Simulation summary

Task: estimate the vdW-DF-cx result for tetragonal Sr3O2Se [I4/mmm, no. 139].
Answer: volume 22.3 Å³ per atom

Q: What does r2SCANh give for rhombohedral NaAgClI [R3m, no. 160] (external pressure of 2 GPa)?
A: The computed band gap is 3.14 eV.

Q: What does PET-OMAD-S+D3(BJ) (machine-learned potential) give for monoclinic ZrTiN2O [Cc, no. 9] (biaxially strained by -1% in the (001) plane)?
A: The volume is 11.0 Å³ per atom.

Q: What does SevenNet-0 (machine-learned potential) give for VWGe2Si2 [P4/mmm] (+2% biaxial strain in the (001) plane, other dimensions held)?
A: The energy relative to the unstrained cell is 11.50 meV/atom and the mean in-plane stress, positive in tension is 6.165 GPa.

Q: What does MACE-MPA-0 (machine-learned potential) give for Sr2TiSnO6 [Pmm2]?
A: The volume is 13.1 Å³ per atom.

Q: What does revTPSS give for monoclinic Si5C4Ge [Cm, no. 8] (under uniaxial strain of +1% in the [100] direction)?
A: The density of states within about 0.2 eV of the Fermi level is 0.108 states/eV per atom.

Q: What does DFT-PBE give for trigonal copper indium oxide [P3m1, no. 156]?
A: The density is 6.058 g/cm³, the mean distance to the nearest neighbour is 2.089 Å, the lattice constant a is 3.482 Å, the lattice constant c is 5.491 Å and the mean distance from the In site to its 4 nearest neighbours is 2.144 Å.

Task: estimate the DFT-PBE result for rhombohedral MgCdS2 [R-3m, no. 166] (external pressure of 8 GPa).
Answer: computed band gap 1.47 eV

Q: What does DFT-PBEsol give for tetragonal InNaO [P-42m, no. 111]?
A: The lowest optical phonon at the zone centre (negative if imaginary) is -138.6 cm⁻¹.

Task: estimate the HSE06@PBE result for o-hafnium oxide [Pca21, no. 29] ((010) biaxial strain, ε∥ = +2.4%, ε⊥ = 0).
Answer: computed band gap 6.27 eV
In experiments on HfO2 (phase not stated), the band gap is 5.6 eV (approximate, gate dielectric).

Q: What does PET-OMat-S (machine-learned potential) give for orthorhombic TiRhCoAl [Pmmm, no. 47]?
A: The formation energy is -0.72 eV per atom.

Q: What does HSE06@PBE give for monoclinic Mo4S3Te5 [Cm, no. 8] (under uniaxial strain of -2.25% in the [100] direction) (remark: doubtful)?
A: The computed band gap is 0.64 eV.

Q: What does PET-OMAD-S (machine-learned potential) give for PtPdGeSi [Pm]?
A: The bulk modulus is 159 GPa.

Task: estimate the PBE+D3(BJ) result for trigonal Ti2SeTe3 [P3m1, no. 156] (lattice fixed to that of Mo2SeTe3).
Answer: computed band gap 0.00 eV

Task: estimate the r2SCAN+rVV10 result for W3PtS2Se6 [P3m1] (remark: doubtful: it includes the strain energy of another functional's geometry).
Answer: formation energy -0.49 eV per atom

Q: What does DFT-PBE give for Cu2AsF [P-4m2]?
A: The lowest optical phonon at the zone centre (negative if imaginary) is 28.78 cm⁻¹.

Q: What does PBE0 give for orthorhombic K2MnS2 [Ibam, no. 72] (lattice fixed to that of Rb2MnS2)?
A: The largest spin moment on one atom is 4.332 μB.
Experiment gives unstrained K2MnS2 (orthorhombic K2MnS2 type, Ibam) an ordered moment of 2.279 μB (single crystal, for Mn, 4 K, single-crystal neutron diffraction).

Q: What does PBE+D3(BJ) give for MgSnO2 [P4mm] (at 2 GPa)?
A: The volume is 16.0 Å³ per atom.

Q: What does DFT-PBEsol give for CaB2SnO6 [R-3]?
A: The static dielectric constant is 9.1.

Task: estimate the vdW-DF-cx result for alpha-silicon nitride (biaxially strained by +0.8% in the (0001) plane).
Answer: computed band gap 4.45 eV
In the lab, unstrained Si3N4 (P31c) shows an optical gap of 5.6 eV (powder, diffuse reflectance edge).

Task: estimate the GFN1-xTB (tight binding) result for monoclinic GeSi2N4 [P21/m, no. 11] (biaxially strained by +1.5% in the (001) plane).
Answer: computed band gap 3.53 eV

Q: What does DFT (r2SCAN) give for PtNi2Al3 [Fmm2] (-2.4% uniaxial strain along [100])?
A: The volume is 13.2 Å³ per atom.

Task: estimate the rigid-ion Morse (force field) result for SrAl2ZrO6 [R32] (at 12 GPa).
Answer: volume 9.8 Å³ per atom

Q: What does PET-OMAD-S (machine-learned potential) give for tetragonal lithium zinc niobate [P4122, no. 91] ([001] axis strained by +1.6%, remaining dimensions unchanged)?
A: The energy relative to the unstrained cell is 1.317 meV/atom and the uniaxial stress, positive in tension is 2.405 GPa.

Task: estimate the DFT-PBEsol result for monoclinic Co2PtAl4 [Cm, no. 8] (lattice fixed to that of Co2NiAl4).
Answer: net magnetic moment 0.04 μB per atom

Q: What does DFT (LDA) give for a sheet of CdTeMoO6 (+1.5% uniaxial strain in its plane, at right angles to a shortest lattice vector)?
A: The ionization potential is 8.19 eV.

Q: What does DFT (r2SCAN) give for tetragonal MgFe3Se4 [P-4m2, no. 115] (nonmagnetic calculation) (remark: doubtful: it includes the strain energy of another functional's geometry)?
A: The energy relative to the ferromagnetic start is 609.9 meV per Fe atom.

Task: estimate the LDA (VWN) result for tetragonal FePdCo2 [P4/mmm, no. 123] (remark: doubtful).
Answer: mean Fermi velocity 3.085 10⁵ m/s

Task: estimate the rSCAN result for orthorhombic NbMoO4 [Cmmm, no. 65].
Answer: density of states at the Fermi level 0.566 states/eV per atom

Task: estimate the DFT-PBE result for tetragonal Ni4MnCu3 [I4/mmm, no. 139].
Answer: net magnetic moment 0.59 μB per atom

Task: estimate the SevenNet-0 (machine-learned potential) result for trigonal HgZnSTe [P3m1, no. 156].
Answer: lowest optical phonon at the zone centre (negative if imaginary) 44.78 cm⁻¹

Q: What does optB88-vdW give for orthorhombic HfNiSi2 [Pmma, no. 51] (external pressure of 3 GPa)?
A: The density of states within about 0.2 eV of the Fermi level is 0.438 states/eV per atom.